| Crystal | Space group | System | experiment | Method | Remark | Result |
|---|---|---|---|---|---|---|
| Be2Pb2As3P | R3m, rhombohedral | - | - | DFT-PBEsol | - | formation energy 0.10 eV/atom |
| ordered Sc0.75Al0.25N | I4/mmm, tetragonal | (100) surface, 4.4 Å thick | - | DFT-r2SCAN | - | ionization energy 3.56 eV |
| ZnPS3 | C2/m, monoclinic | two-dimensional (2D) nanosheet, 2-layer | - | HSE06@PBE | - | ionization energy 6.71 eV |
| Cd2SSe | R3m | Br substituting for S, under +0.5% of biaxial strain in the (0001) plane ({111} on the underlying cubic axes), 1 in 7 | - | MACE-MPA-0 (machine-learned potential) | - | substitution energy 0.07 eV |
| NbMo3S8 | Pmm2, orthorhombic | - | - | DFT-r2SCAN | doubtful | density of states within about 0.4 eV of the Fermi level 0.224 states/eV per atom |
| SiGe2N4 | Imma, orthorhombic | - | - | DFT-PBE | - | volume 9.6 Å³/atom |
| half-Heusler YNiBi | - | (110) surface, 6.8 Å thick | - | DFT-PBEsol | - | mean distance to the nearest neighbour 2.677 Å; distance between the film's outermost nuclei 4.869 Å; shortest distance between two atoms 2.583 Å |
| CaCu5-type LaCo5 | - | - | ordered moment 1.6 μB (for Co, 293 K, time-of-flight neutron powder diffraction) | DFT-PBEsol | - | density of states within about 0.4 eV of the Fermi level 1.483 states/eV per atom; spin polarisation near the Fermi level -69.46 %; largest spin moment on one atom 1.449 μB |
| B2O3 | R-3c | sheet, 1 layer | - | r2SCAN+rVV10 | - | electron affinity 1.18 eV |
| β-LiPb | Pm-3m, cubic | (110) surface, 17.6 Å thick | - | DFT-r2SCAN | doubtful: it includes the strain energy of another functional's geometry | surface energy 0.48 J/m2 |
| beta-Li3PO4 | - | arsenic substituting for phosphorus, on 1 of 4 sublattice sites | - | PET-OMat-S (machine-learned potential) | - | substitution energy 4.00 eV |
| hexagonal GaTe | P6_3/mmc, hexagonal | two-dimensional (2D) nanosheet, 2-layer | - | PBE+D3(BJ) | - | electron affinity 4.07 eV |
| WMoTe4 | P21/m | Bi substituting for Te (site 3 of 4), 1 in 16 | - | DFT-PBE | doubtful: it includes the strain energy of another functional's geometry | substitution energy 1.09 eV |
| Zr2CN | R-3m, rhombohedral | (11-20) surface, 4.9 Å thick | - | DFT-PBEsol | - | work function 3.24 eV |
| pyrite-type PdAs2 | - | (001) surface, 8.9 Å thick | - | DFT (LDA) | - | surface energy 1.08 J/m2 |
| bct Sn | I4/mmm | (110) surface, 10.3 Å film | Sn (I41/amd): mean surface energy 0.673 J/m² (at melting point, in vacuum, zero creep) | MACE-MPA-0 (machine-learned potential) | doubtful | surface energy 0.33 J/m2 |
| NaYO2 | R-3m | (11-20) surface, 5.1 Å film | - | DFT-PBE | - | electron affinity 1.95 eV |
| LiHg2Bi | Fm-3m, cubic | - | - | DFT-PBEsol | - | density of states within about 0.4 eV of the Fermi level 0.321 states/eV per atom |
| willemite-II Si3N4 | I-43d, cubic | - | Si3N4 (amorphous): electron mass 0.5 m_e (film, approximate value) | DFT (LDA) | - | mean electron effective mass 0.62 m_e |
| Bi2Sb2S3Te3 | Cm, monoclinic | (010) surface, 6.2 Å thick | - | DFT-PBEsol | doubtful: the cell's symmetry or starting geometry may have kept it from a lower structure | mean distance to the nearest neighbour 2.645 Å; distance between the film's outermost nuclei 6.177 Å; shortest distance between two atoms 2.325 Å |
| SnGe5N8 | I-4 | - | - | DFT-PBEsol | - | mean electronic relative permittivity 6.191; long-wavelength refractive index (mean over directions) 2.488 |
| layered LiMoO2 | R-3m, rhombohedral | (11-20) surface, 8.3 Å thick | - | DFT-PBEsol | - | mean distance to the nearest neighbour 2.002 Å; distance between the film's outermost nuclei 7.100 Å; shortest distance between two atoms 1.941 Å |
| Ti2HfCN2 | I4/mmm | - | - | DFT (LDA) | - | density of states within about 0.4 eV of the Fermi level 0.357 states/eV per atom |
| LiAsSe2 | C2/m, monoclinic | (110) surface, 21.6 Å thick | - | DFT-PBEsol | doubtful: the cells may differ in a second way, such as a distortion that only some of them made, so their differences needn't come from the stated change | mean distance to the nearest neighbour 2.451 Å; shortest distance between two atoms 2.326 Å |